Task: estimate the r²SCAN result for Cu1 Mn1 O3 (space group No. 36).
Answer: formation energy -1.37 eV per atom

Measurements on AgPO3 (P21/c) find a volume of 13.24 Å³/atom (293 K, diffraction).
Task: estimate the PBE result for AgPO3 (space group P41).
Answer: volume 21.9 Å³ per atom

Q: What does r2SCAN+U give for Br2 Cl4 Re1 V1 (space group No. 8)?
A: The net magnetic moment is 0.50 μB per atom.

Task: estimate the HSE06 result for Ga2 Ge3 Os3 (space group No. 2).
Answer: calculated least direct gap 0.70 eV

Task: estimate the r²SCAN result for Ba1 Ge1 Zn1 (space group No. 194).
Answer: formation energy -0.60 eV per atom

Q: What does PBE give for N2 Sr1 Ti1 (space group No. 129)?
A: The formation energy is -1.36 eV per atom.

Q: What does r2SCAN+rVV10 give for Cs1 I7 Nb2 (space group No. 43)?
A: The volume is 37.1 Å³ per atom.

Task: estimate the r2SCAN+rVV10 result for Be1 Cl6 Cu1 K2 (space group No. 11).
Answer: largest atomic moment 0.58 μB, magnetisation 0.00 T and lead of parallel spins over the best other order -10.3 meV per magnetic atom

In experiments on TlBr (CsCl type, Pm-3m), the cohesive energy is 2.389 eV per atom. In experiments on TlBr (Pm-3m), the density is 7.57 g/cm³ (single crystal, 293 K).
Q: What does PBE give for rock-salt TlBr (space group Fm-3m)?
A: The density is 6.07 g/cm³ and the cohesive energy is 2.57 eV/atom.

Task: estimate the r²SCAN result for Ag1 Cu1 Mn2 Pb1 Te4 (space group No. 42).
Answer: calculated least direct gap 1.23 eV

Task: estimate the PBE force theorem result for Ge2 Lu1 Mn4 (space group No. 136) (transition: Néel).
Answer: Curie-Weiss temperature by the force theorem -562 K

Q: What does r2SCAN+rVV10 give for Al3 Cl13 Cs4 (space group No. 146)?
A: The formation energy is -2.09 eV per atom.

Task: estimate the PBE result for Co4 Y3 (space group No. 63).
Answer: volume 18.4 Å³ per atom

Task: estimate the PBE result for RaTaCl7 (space group P312).
Answer: net magnetic moment 0.00 μB per atom

Task: estimate the r²SCAN result for SrPdTl2 (space group Cmcm).
Answer: calculated band gap 0.00 eV

Q: What does HSE06+D3 give for NO2Br (space group Pnma)?
A: The volume is 19.9 Å³ per atom.

Task: estimate the r²SCAN result for MgVH4 (space group P4/mmm).
Answer: formation energy -0.22 eV per atom

Q: What does r2SCAN+rVV10 give for Sb1 Sc1 Th1 (space group No. 129)?
A: The shear modulus is 43 GPa and the Young's modulus is 110 GPa.

Experiment gives Au1 Na2 O2 Rb1 (Pnnm) a volume of 18.90 Å³/atom (diffraction).
Task: estimate the r²SCAN result for Au1 Na2 O2 Rb1 (space group No. 58).
Answer: volume 18.8 Å³ per atom

Task: estimate the G0W0 with the Bethe-Salpeter equation (from r2SCAN) result for Rb3CdInCl6 (space group R-3c).
Answer: calculated optical gap by G0W0 and the Bethe-Salpeter equation 4.64 eV, energy of the lowest direct exciton by G0W0 and the Bethe-Salpeter equation 4.71 eV and calculated binding energy of the exciton that the optical gap counts 1.13 eV

Experiment gives P4O10 (M (rhombohedral), R3c) a density of 2.331 g/cm³ (195 K, gas volumetry).
Task: estimate the r2SCAN+D4 result for phosphorus pentoxide (space group No. 217).
Answer: density 2.03 g/cm³

Task: estimate the HSE06 result for Rb2OsO4 (space group P-62m).
Answer: band gap by HSE06 2.48 eV

Q: What does PBE give for Na2MnCl6 (space group P42/mnm)?
A: The largest atomic moment is 2.72 μB, the magnetisation is 0.00 T and the lead of parallel spins over the best other order is 0.0 meV per magnetic atom.

Q: What does r²SCAN give for Co1 Sn1 Th1 (space group No. 189)?
A: The density is 10.80 g/cm³, the energy above competing phases is -7 meV/atom, the cohesive energy is 5.08 eV/atom and the states at Fermi level is 0.27 per eV per atom.

Task: estimate the r²SCAN result for Ir1 K2 O9 Ta2 (space group No. 164).
Answer: calculated band gap 0.00 eV

Q: What does r²SCAN give for C1 Cr2 Mo6 N1 (space group No. 225)?
A: The net magnetic moment is 0.00 μB per atom.

Experiment gives As2 Ni2 Sr1 (I4/mmm) a band gap of 0 eV (a metal, no gap).
Q: What does r²SCAN give for As2 Ni2 Sr1 (space group No. 139)?
A: The calculated band gap is 0.00 eV.

In experiments on LiI (Fm-3m), the volume is 27.00 Å³/atom (diffraction).
Task: estimate the r2SCAN+rVV10 result for LiI (space group P63/mmc).
Answer: volume 26.4 Å³ per atom

Task: estimate the r²SCAN result for Ni2 Sb1 Zr1 (space group No. 194).
Answer: net magnetic moment 0.00 μB per atom

Task: estimate the PBE result for W5Sb2S11Br2 (space group P1).
Answer: volume 30.9 Å³ per atom

Q: What does r²SCAN give for the (010) surface of Rh1 Zr1 (space group No. 63)?
A: The work function is 3.89 eV.

Q: What does r2SCAN+rVV10 give for Se4 Ta1 W1 (space group No. 6)?
A: The formation energy is -0.76 eV per atom.